Calculated properties

Within an optimally tuned hybrid with spin-orbit coupling, wurtzite-derived ZnSiN2 is found to have a calculated band gap of 5.44 eV.

In2GeSe (I-42d) was studied in G0W0 with spin-orbit coupling, where its calculated band gap equals 0.24 eV.

Hg3ZnS4 (P-43m) was studied in HSE06 with spin-orbit coupling, where its calculated band gap equals 1.04 eV.

Within HSE06, ordered KBr0.2Cl0.8 (R-3m) is found to have a calculated band gap of 5.80 eV.

AlOF (Pnma) was studied in HSE06, where its calculated band gap equals 7.41 eV.

Within r2SCAN, 6H-perovskite Ba3ZnRu2O9 is found to have a calculated band gap of 1.40 eV.

ordered ZnSe0.75S0.25 (I-42m) was studied in DD-RSH-CAM with spin-orbit coupling, where its calculated band gap equals 3.13 eV.

Ba3Hf2Se7 (I4/mmm) was studied in HSE06, where its calculated band gap equals 0.98 eV.

Within HSE06, NaC5H2O5N3·2H2O (P-1) is found to have a calculated band gap of 3.16 eV.

Ni3Ir2 (R-3m) (no spin) was studied in r2SCAN, where its calculated band gap equals 0.00 eV.

Ag24TaP7Se32 (Cm) was studied in r²SCANh, where its calculated band gap equals 1.50 eV.

Ga24WB7N32 (P1) was studied in HSE06, where its calculated band gap equals 1.26 eV.

In the lab, Cu2SiS3 (Cc) shows a band gap of 2.56 eV (powder). monoclinic Cu2SiS3 was studied in HSE06 with spin-orbit coupling, where its calculated band gap equals 2.46 eV.

Mg3Ta2O8 (C2/c) was studied in DD-r²SCANH with spin-orbit coupling, where its calculated band gap equals 7.71 eV.

Within r²SCAN+rVV10, SnCl2F2 (C2/c) is found to have a calculated band gap of 3.29 eV.

Pb2Bi2Te5 (P-3m1) was studied in HSE06, where its calculated band gap equals 1.00 eV.

Within GW (G₀W₀@r²SCAN), ZrSnO4 (Cmmm) (start: r²SCAN) is found to have a calculated band gap of 4.35 eV.

Within HSE06, MoZn16Sn15Sb16As16 (P1) is found to have a calculated band gap of 0.81 eV.

ullmannite-type IrSbSe (P213) was studied in HSE06, where its calculated band gap equals 1.91 eV.

Within HSE06, Ba2MgZr3O9 (P4/mmm) is found to have a calculated band gap of 3.93 eV.

Mg3Pt3Zn2 (Immm) was studied in r2SCAN, where its calculated band gap equals 0.00 eV.

Pt18AlSiB15P (Cm) (no spin) was studied in r2SCAN, where its calculated band gap equals 0.00 eV.

Hg2ZnSe3 (Cc) was studied in HSE06, where its calculated band gap equals 0.57 eV.

Cu5Au6 (Immm) was studied in r2SCAN, where its calculated band gap equals 0.00 eV.

Within HSEsol, Ag2InAlSe4 (I-4) is found to have a calculated band gap of 1.53 eV.

Within HSE06, Zn17CoW18N36 (P-3m1) is found to have a calculated band gap of 0.99 eV.

Nd2(C4H4O4)2(C2O4)·2H2O (P-1) was studied in r²SCAN+rVV10 (remark: 4f levels left out), where its calculated band gap equals 4.13 eV.

As measured, BaCu2Se2 (Pnma) has a band gap of 1.63 eV (diffuse reflectance). α-BaCu2Se2 was studied in r²SCAN+rVV10, where its calculated band gap equals 1.00 eV.

Bi2CoFeO6 (R3) was studied in HSE06, where its calculated band gap equals 2.96 eV.

CuSbSe (Pnma) was studied in HSE06, where its calculated band gap equals 0.50 eV.

Hf5Tl2C3 (R-3m) was studied in r2SCAN, where its calculated band gap equals 0.00 eV.

Measurements on BiOI (P4/nmm) find a band gap of 1.89 eV (298 K, indirect, optical absorption). Within HSE06, BiOI (P4/nmm) is found to have a calculated band gap of 2.32 eV.